DFT results

Ca2Sn4BiSb3 [Pm], at 2 GPa by SevenNet-l3i5 (machine-learned potential) => average volume per atom 28 Å³ per atom
orthorhombic C<sub>6</sub>H<sub>10</sub>N<sub>2</sub>O<sub>4</sub> [Ibam], under 4.5 GPa by CHGNet 0.3.0+D3(BJ) (machine-learned potential) => average volume per atom 7 Å³ per atom; vs expt.: C6H10N2O4 (Ibam) at ambient pressure: volume = 8.17 Å³/atom (293 K, diffraction)